r²SCAN run on LiWO3 (R3c, #161) finished: mean atomic volume = 10.4 A^3/atom
HSEsol run on Ag4Mg7Ga4SnSe16 (P1, #1) finished: mean atomic volume = 25.4 A^3/atom
r²SCANh run on chalcopyrite AgInSe2 (I-42d, #122) finished: mean atomic volume = 28.0 A^3/atom [measured: volume 27.27 Å³/atom (diffraction)]
r²SCAN+rVV10 run on K3TlLa4Se8 (R-3m, #166) finished: mean atomic volume = 31.8 A^3/atom
r²SCAN run on Ta2VB4 (Immm, #71) finished: mean atomic volume = 9.8 A^3/atom
r²SCAN run on Zr15N16 (P-1, #2) finished: mean atomic volume = 12.3 A^3/atom
B3LYP run on Ca15Sn16OsO48 (R3) finished: mean atomic volume = 13.6 A^3/atom
r²SCAN run on ZrCu4Ag (F-43m) finished: mean atomic volume = 13.9 A^3/atom